formula	symmetry	system	theory	remark	result	experiment
bcc In	-	(110) surface plane, 10.8 Å slab	RPBE	-	WF 3.57 eV	In (tetragonal, I4/mmm): work function 4.12 eV
triclinic Al3In5O12	P1	-	GGA-PBE	-	alloy formation enthalpy from the Pbcn parent compounds In2O3 and Al2O3 28.32 meV per atom	-
cubic CdO	F-43m	-	SevenNet-l3i5 (machine-learned potential)	-	cell volume per atom 17.1 Å³ per atom	CdO (Fm-3m): volume 12.94 Å³/atom (diffraction)
L10 PdNi	-	-	MEAM (force field)	-	modulus of rigidity (Hill average) 66.09 GPa; aggregate Young's modulus Y (VRH) 177.5 GPa; elastic tensor component C11 294.3 GPa; elastic tensor component C12 116.2 GPa; elastic tensor component C13 158.6 GPa; elastic tensor component C33 236.6 GPa	-
FeCo2	-	(0001) film, parent-cubic {111} orientation, with a thickness of about 12 Å	GGA-PBEsol	-	density of states N(E) averaged over approximately EF ± 0.2 eV 1.291 states/eV per atom; spin polarization P close to the Fermi level -59.24 %; largest local magnetic moment (spin contribution) 2.368 μ_B	-
monoclinic Mo2S3Se	P21/m	sheet, 2 layers thick	HSE	-	calculated band gap 1.86 eV	Mo2S3Se (alloy, P63/mmc): optical gap 1.79 eV (1 layer, photoluminescence)
Mo2Co2NiSi4	P3m1	(11-20) surface, 3.7 Å film	GGA-PBEsol	-	density of states N(E) averaged over approximately EF ± 0.2 eV 0.794 states/eV per atom	-
orthorhombic NbMo3S8	Pmm2	-	r²SCAN	-	density of states N(E) averaged over approximately EF ± 0.4 eV 0.223 states/eV per atom	-
monoclinic Sr2Pd2In	C2/c	Ag-on-Pd substitution, Ag doping level: 8.33%	PW91	-	density of states N(E) averaged over approximately EF ± 0.4 eV 0.489 states/eV per atom	-
monoclinic HfSSe	P21/m	sheet, 3 layers thick	r2SCAN+D3(BJ)	-	VBM depth below vacuum 6.15 eV	-
AuCrV2O7	C2	neutral O vacancy (next to 1 Au, 1 Cr and 1 V), 33-atom cell, from the pure elements	DFT-LDA	doubtful: it includes the strain energy of another functional's geometry	ΔEf 3.66 eV	-
PbCO3	-	(010) film, film thickness ~8 Å	HSE06@PBE	-	EA 2.84 eV	-